DFT (PBEsol) gives Sr2RuBiO6 (space group P4/mmm) a mean density of states in a window of roughly ±0.2 eV centred on E$_F$ of 0.341 states/eV per atom, a spin polarization near E$_F$ of -56.42 % and a maximum site-projected spin moment of 1.410 Bohr magnetons.
HSE06@PBE predicts that defect chalcopyrite mercury thiogallate (space group #82) has a calculated E$_g$ (direct) of 2.681 eV. In experiments on HgGa2S4 (I-4), the smallest direct gap is 2.85 eV (single crystal, 300 K, approximate, onset of direct transitions, Schottky barrier photosensitivity spectrum).
r²SCAN+D3(BJ) predicts that NbWSe$_4$ (space group #164) (-2.4% biaxial strain in the (0001) plane, other dimensions held) has a calculated electronic band gap of 0.00 eV.
DFT (PBEsol) gives CrHfN$_2$ (space group #123) a mean density of states in a window of roughly ±0.2 eV centred on E$_F$ of 0.333 states/eV per atom, an avg. Fermi velocity v$_F$ of 6.092 10⁵ m/s, a spin polarization near E$_F$ of 11.01 % and a maximum site-projected spin moment of 2.630 Bohr magnetons.
DFT (r2SCAN) predicts that coesite (silica) (+0.75% biaxial strain in the (001) plane) has an atomic volume of 11.6 Å³ per atom. When unstrained SiO2 (C2/c) is measured, the volume is 11.39 Å³/atom (diffraction).
PET-OMat-S (machine-learned potential) gives ZnAl$_6$SiN$_8$ (space group #6) a bulk modulus B of 189 GPa.
DFT-LDA predicts that AgMg$_2$GaSe$_4$ (space group #31) (+3.6% biaxial strain in the (010) plane) has a calculated E$_g$ (direct) of 1.070 eV.
hybrid DFT (HSE06) gives BaSr$_2$Sn$_3$O$_6$ (space group #5) (on the lattice of BaSr2Co3O6) (remark: doubtful: the gap is so narrow that the bands may be crossed or inverted) a calculated E$_g$ (direct) of 0.021 eV.